DFT results

Q: What does PBE give for zinc telluride (-1.5% biaxial (001) strain at constant perpendicular cell length) (remark: without LO-TO splitting)?
A: The top zone-centre optical mode is 182 cm-1.
Experimentally, unstrained ZnTe (zinc blende, F-43m) has a highest zone-centre phonon of 177 cm⁻¹ (single crystal, 300 K, off-resonance Raman).

Task: estimate the RPBE result for a 2D slab of molybdenum diselenide (biaxial strain ε∥ = +0.5%) (remark: without LO-TO splitting).
Answer: top zone-centre optical mode 328 cm-1

Task: estimate the LDA result for AuAg2 (P-3m1) (remark: without LO-TO splitting).
Answer: top zone-centre optical mode 175 cm-1

Task: estimate the MACE-MPA-0 (machine-learned potential) result for Ba2TaRuO6 (P4/mmm) (remark: without LO-TO splitting).
Answer: top zone-centre optical mode 615 cm-1

Task: estimate the PBEsol result for chalcopyrite MgSiP2 (I-42d) (-0.8% uniaxial strain along [001]) (remark: without LO-TO splitting).
Answer: top zone-centre optical mode 482 cm-1

Q: What does PET-OMAD-S+D3(BJ) (machine-learned potential) give for In4SeS3 (P1) (remark: without LO-TO splitting)?
A: The top zone-centre optical mode is 294 cm-1.

Q: What does PET-OMAD-S (machine-learned potential) give for ZrSn3Se8 (R-3m) (remark: without LO-TO splitting)?
A: The top zone-centre optical mode is 233 cm-1.

Task: estimate the PET-OMat-S (machine-learned potential) result for MoSiC2 (P3m1) (+2.4% biaxial strain in the (0001) plane) (remark: without LO-TO splitting).
Answer: top zone-centre optical mode 721 cm-1

Task: estimate the r²SCAN result for SiGe7 (P3m1) ([0001] axis strained uniaxially by -4.5%) (remark: without LO-TO splitting).
Answer: top zone-centre optical mode 426 cm-1

Q: What does SevenNet-l3i5 (machine-learned potential) give for TaNbC2 (P-3m1) (in the unit cell of TaMoC2) (remark: without LO-TO splitting)?
A: The top zone-centre optical mode is 581 cm-1.

Task: estimate the PET-OMat-S (machine-learned potential) result for Y2ScAlN4 (R-3m) (remark: without LO-TO splitting).
Answer: top zone-centre optical mode 624 cm-1

Q: What does PBEsol give for wurtzite gallium phosphide (P6_3mc) (+3.6% [0001]/[11-20] shear strain) (remark: without LO-TO splitting)?
A: The top zone-centre optical mode is 366 cm-1.
In the lab, unstrained GaP (zinc blende, F-43m) shows a highest zone-centre phonon of 367.3 cm⁻¹ (300 K, Raman scattering).